Computed values

- W3Si4 (I4/mmm, #139), under +1.12% shear between [110] and [001]: DFT-LDA density of states within about 0.2 eV of the Fermi energy 0.171 states/eV per atom
- MgCoSb (F-43m, #216): HSE06 hybrid DFT compression modulus 100 GPa
- Ba2Cu2STeSe (Cm, #8), ε_biax = +2% in the (001) plane, all other strains zero: M06-2X theoretical band gap 4.1 eV
- Ag3Te (Pm-3m, #221): HISS+SOC density of states within about 0.2 eV of the Fermi energy 0.139 states/eV per atom
- tetragonal YC2: HSE06 hybrid DFT (remark: without LO-TO splitting) highest optical phonon frequency at Γ 1720 1/cm
- CsK3Au2Sb2 (Pm): r2SCAN meta-GGA heat of formation -0.6 eV per atom
- ceria (CeO2) (Fm-3m), +1% biaxial strain in the (001) plane: DFT (PBEsol) (remark: without LO-TO splitting) highest optical phonon frequency at Γ 441 1/cm [observed: unstrained CeO2 (cubic fluorite, Fm-3m): highest zone-centre phonon = 464 cm⁻¹ (ceramic, 300 K, Raman scattering)]
- Cd2HgZn3S6 (P3m1, #156), ε_biax = +2% in the (10-10) plane, all other strains zero: r2SCAN meta-GGA (remark: without LO-TO splitting) highest optical phonon frequency at Γ 320 1/cm
- Li2YSbTe2Se2 (P2/m): r2SCAN meta-GGA average volume per atom 26 Å³ per atom
- Pt8Ag (I4/mmm, #139): GFN1-xTB (tight binding) min. optical phonon freq. at Γ (imag. as negative) 75.34 1/cm
- Ag4H3F (I4/mmm, #139): HSE06 hybrid DFT (remark: without LO-TO splitting) highest optical phonon frequency at Γ 1723 1/cm
- In4NAs3 (P3m1, #156), external pressure of 3 GPa: HSE06 hybrid DFT density of states within about 0.2 eV of the Fermi energy 0.050 states/eV per atom
- PtTeCl2 (P-1, #2): r²SCAN+rVV10 G_VRH 14.75 GPa, isotropic Young's modulus in the Voigt–Reuss–Hill (VRH) scheme 37.67 GPa, νH 0.277
- Ba2AlTaO6 (Fm-3m, #225), external pressure of 2 GPa: r2SCAN meta-GGA static dielectric constant ε0 23
- MnGaF6 (R-3, #148): DFT (PBEsol) density of states within about 0.2 eV of the Fermi energy 0.383 states/eV per atom, near-EF spin polarization 100 %, maximum local spin moment 3.407 Bohr magnetons
- Co2NiSi3P6 (C2, #5): DFT (PBEsol) density of states within about 0.4 eV of the Fermi energy 0.472 states/eV per atom
- Sc5C3N (P63mc, #186), under +4.5% shear between [0001] and [1-100]: r2SCAN meta-GGA min. optical phonon freq. at Γ (imag. as negative) 42.39 1/cm
- BeZnSe2 (Pmc21): DD-r²SCANH theoretical band gap 3.9 eV
- Cs2PbBr3I (I4mm): r2SCAN meta-GGA effective mass of electrons 0.28 m0
- Zr2PtRuSi2 (Pmn21, #31): DFT (PBEsol) average volume per atom 16 Å³ per atom
- K2Sn2Se5S (P1, #1): r2SCAN meta-GGA average volume per atom 32 Å³ per atom
- BaMn2Sn2 (I4/mmm, #139), under +1.5% shear between [100] and [001]: DFT (PBEsol) (remark: doubtful: a reported test of magnetic order or of stability may not show what is said of it) elastic strain energy -0.860 meV per atom, shear stress τ -0.352 GPa
- L10 CoPt, ε = +2% along [001], all other strain components zero: r2SCAN meta-GGA theoretical band gap 0.0 eV [observed: unstrained CoPt (phase not stated): band gap = 0 eV (metallic, no gap)]
- CaO (P63/mmc, #194): HSE06 hybrid DFT theoretical Eg (direct) 5.080 eV [observed: CaO (phase not stated): smallest direct gap = 6.88 eV (2 K, at X)]